Calculated properties

crystal; symmetry; system; functional; result; observed
Eu3SBr4; Amm2; -; r2SCAN+rVV10; volume 30 Å³ per atom; -
RaAg2Hg2S4; P4/nbm; -; r2SCAN+rVV10; volume 29 Å³ per atom; -
Sc6Co16Si7; Fm-3m; -; r2SCAN; "density 6.38 g/cm³; energy above competing phases -12 meV/atom; cohesive energy 5.11 eV/atom; states at Fermi level 0.67 per eV per atom"; -
Y2CoTiO6; P2_1/c; -; r2SCAN+U; volume 11 Å³ per atom; -
Na2H2S3O10F2; P2/c; -; r2SCAN+rVV10; "density 2.37 g/cm³; energy above competing phases 20 meV/atom; cohesive energy 4.11 eV/atom"; -
YPb2; Cmcm; (001) surface; r2SCAN; work function 3.7 eV; -
(HClO)2(Cl2); P21/c; -; PBE+D3; density 1.80 g/cm³; -
PdTeS; Pca21; -; r2SCAN+rVV10; calculated band gap of a free layer 1.56 eV; -
Y3Fe2Mo2O13; P1; -; r2SCAN+U; formation energy -2.5 eV per atom; -
RhPdCd2; Fm-3m; -; r2SCAN; formation energy -0.3 eV per atom; -
CuSbF6; R-3; -; r2SCAN+rVV10; formation energy -2.2 eV per atom; -
CsAgTe; P63/mmc; -; r2SCAN+rVV10; "density 5.57 g/cm³; energy above competing phases -31 meV/atom; cohesive energy 2.92 eV/atom"; -
Pb2MoO5; P4mm; -; r2SCAN; "density 6.66 g/cm³; energy above competing phases 100 meV/atom; cohesive energy 4.86 eV/atom"; Pb2MoO5 (C2/m): density 7.1 g/cm³ (single crystal)
monoclinic Li2ZrO3; C2/c; -; r2SCAN0; calculated band gap 6.7 eV; smallest direct gap 5.5 eV (powder, UV-vis diffuse reflectance)
UReB4; Cmmm; -; r2SCAN; calculated band gap 0.0 eV; -
Rb2MnCl2F4; I4/mmm; -; r2SCAN+U; "largest atomic moment 2.59 μB; magnetisation 0.00 T; lead of parallel spins over the best other order -1 meV per magnetic atom"; -